Calculated properties

compound & space group & system & experimental value & theory & remark & result \\
\hline
Mg2Pt4B & Cmmm & -3% biaxial strain in the (001) plane, other dimensions held & - & MS-PBEl & - & average DOS within approximately ±0.2 eV of the Fermi level 0.291 states/eV per atom \\
TiNb2Mn3 & P4/mmm & - & - & MS1 & - & average DOS within approximately ±0.2 eV of the Fermi level 0.467 states/eV per atom; maximum local spin moment 0.001 Bohr magnetons \\
Cd3MgS2Te2 & Pmm2 & - & - & PBE0 & - & calculated direct band gap 2.435 eV \\
Ag3In2Sn3 & R-3m & - & - & WC & - & average volume per atom 22.7 A^3/atom \\
Cu2HfZr2S8 & C2/m & - & - & PET-OMat-S (machine-learned potential) & - & polycrystalline shear modulus in the Voigt-Reuss-Hill approximation 29.13 GPa; aggregate Young's modulus Y (VRH) 75.17 GPa; νH 0.290; speed of sound (longitudinal, polycrystalline) 4.611 km s⁻¹; polycrystalline shear wave velocity 2.506 km s⁻¹; Debye temperature derived from elastic moduli 304.1 K \\
MnCo4Al2Cd & Pmmm & - & - & PET-OMat-S (machine-learned potential) & - & enthalpy of formation -0.16 eV atom⁻¹ \\
B2Al2NP3 & P3m1 & - & - & WC & - & calculated VBM–CBM gap 0.00 eV \\
BiNbO4 & Cmcm & on the lattice of BiVO4 & - & HSE06 & - & onset of the high-absorption region (α ≥ 10/μm) 4.704 eV; power reflection coefficient at 589 nm 13.63 %; refractive index at 589 nm 2.170; 589 nm extinction coefficient 0.000; refractive index at 193 nm 2.727; 193 nm extinction coefficient 1.050 \\
Hf2Ni3CuGa2 & P3m1 & +1.5% uniaxial strain along [0001] & - & PET-OMat-S (machine-learned potential) & - & strain energy Es 1.750 meV per atom; axial stress under uniaxial loading (tensile positive) 2.548 GPa \\
Mg2LuBiO6 & R3 & - & - & LDA & - & orientationally averaged effective hole mass (harmonic average) 2.889 m_0 \\
wurtzite-stannite Ag2HgSnSe4 & - & +3% uniaxial strain along [010] & - & r2SCAN & - & longest Ag bond length in the first coordination shell 2.693 Å; ⟨ε⊥⟩ -1.103 % \\
vanadium disulfide & Pa-3 & spins up-up-down-down & - & TASK & - & net magnetic moment μ 0.00 Bohr magnetons per atom \\
MoWGe4 & Cmmm & - & - & PBEsol+DMFT & - & calculated VBM–CBM gap 0.00 eV \\
delta-vanadium oxyphosphate & - & +2% uniaxial strain along [001], other dimensions held & - & HSE06 & - & electron effective mass m* 2.80 m_0 \\
Zn6Sn & R-3m & on the lattice of Ag6Sn & - & PBEsol & - & calculated VBM–CBM gap 0.00 eV \\
Ti2WAl2 & C2/m & +1.2% biaxial strain in the (001) plane & - & r2SCAN & - & average volume per atom 16.2 A^3/atom \\
MnBAsO & Pmc21 & at 6 GPa & - & HSE06 & - & net magnetic moment μ 0.00 Bohr magnetons per atom \\
Y3FeIn5 & P-62m & - & - & PBEsol+SOC & not the ground state & average DOS within approximately ±0.2 eV of the Fermi level 0.830 states/eV per atom; maximum local spin moment 1.764 Bohr magnetons; maximum absolute site-resolved orbital moment m_orb 0.175 Bohr magnetons \\
PdS2Br6 & P-1 & at 8 GPa & - & GLLB-SC & doubtful & orientationally averaged effective hole mass (harmonic average) 0.741 m_0 \\
CrWB4 & P6/mmm & - & - & optB86b-vdW & - & net magnetic moment μ 0.22 Bohr magnetons per atom \\
CaHfN2 & I41/amd & - & - & PBEsol & - & min. optical phonon freq. at Γ (imag. as negative) -180.9 cm⁻¹ \\
CdMnSe2 & Cm & - & - & PBEsol & - & net magnetic moment μ 0.00 Bohr magnetons per atom \\
MgZn5Se2Te4 & P3m1 & - & - & rev-vdW-DF2 & doubtful: it includes the strain energy of another functional's geometry & enthalpy of formation -0.54 eV atom⁻¹ \\
titanium monoxide & P-62m & -0.75% biaxial strain in the (0001) plane & unstrained TiO (Fm-3m): volume = 9.89 Å³/atom (diffraction) & PBEsol & - & average volume per atom 10.0 A^3/atom \\